DFT results

| compound | space group | case | theory | remark | result | measured |
|---|---|---|---|---|---|---|
| chalcopyrite ZnGeAs₂ | I4̄2d | - | DFT (PBE) | - | volume 23.5 Å³ per atom | volume = 22.40 Å³/atom (diffraction) |
| TiSi | Cmmm | - | DFT-LDA | - | density of states within about 0.2 eV of the Fermi level 0.520 states/eV per atom | - |
| TiMo₃N₄ | R3̄m | - | DFT (PBEsol) | - | volume 9.7 Å³ per atom | - |
| SnCdMgGeO₆ | R3 | biaxial ε∥ = -3%, (0001) plane | DFT (PBEsol) | - | volume 10.6 Å³ per atom | - |
| Ni₄Zr₄GeSi₃ | Pm | - | WC | doubtful: it includes the strain energy of another functional's geometry | energy of formation -0.94 eV per atom | - |
| SiGeO₄ | I4₁md | under uniaxial strain of -2% in the [001] direction | DFT (PBEsol) | - | mean transverse strain 0.693 % | - |
| CoNiSi4 | R-3m | +1.5% uniaxial strain along [0001] | revTPSS | - | calculated band gap 0.00 eV | - |
| PbSi₅Ge₆ | P3m1 | under uniaxial strain of -2% in the [0001] direction | SevenNet-l3i5 (machine-learned potential) | - | energy relative to the unstrained cell 2.303 meV/atom; uniaxial stress, positive in tension -1.565 GPa | - |
| Al₂WMoN₄ | P3m1 | under uniaxial strain of +0.75% in the [0001] direction | SevenNet-0 (machine-learned potential) | - | volume 11.6 Å³ per atom | - |
| Mg₂GeSiO₆ | R3 | - | DFT (PBEsol) | - | volume 9.3 Å³ per atom | - |
| ZrTiS₃O | Amm2 | - | DFT (PBE) | - | energy of formation -1.68 eV per atom | - |
| Nb₃CO₂ | P3̄m1 | with the lattice vectors of Nb₃CN₂ | DFT (r2SCAN) | - | density of states within about 0.2 eV of the Fermi level 0.376 states/eV per atom | - |
| PtRu | P6̄m2 | at a pressure of 2 GPa | PET-MAD-S 1.6 (machine-learned potential) | - | volume 14.3 Å³ per atom | - |
| Hf4ZrC4O | R3m | +0.8% uniaxial strain along [1-100] | MACE-MPA-0 (machine-learned potential) | - | volume 12.6 Å³ per atom | - |
| AlCu₆Ge | Pmm2 | - | r2SCAN+D3(BJ) | - | density of states within about 0.2 eV of the Fermi level 0.265 states/eV per atom | - |
| NaPF₄ | Cmcm | - | PBE+D3(BJ) | - | volume 15.2 Å³ per atom | - |